DFT results

We ran DFT (r2SCAN) on β-TeO3 (at 6 GPa) and found that its mean atomic volume is 10.9 Å³/atom. In the lab, TeO3 (R-3c) at ambient pressure shows a volume of 11.27 Å³/atom (diffraction).
We ran hybrid DFT (HSE06) on Pt3Ir6ZrHf2 [C2/m, monoclinic] and found that its mean atomic volume is 15.4 Å³/atom.
When InPt2Mg [P4/mmm, tetragonal] is calculated with SOGGA, the mean atomic volume is 16.3 Å³/atom.
When Au2Ta [I4/mmm, tetragonal] is calculated with DFT (LDA), the mean atomic volume is 16.6 Å³/atom.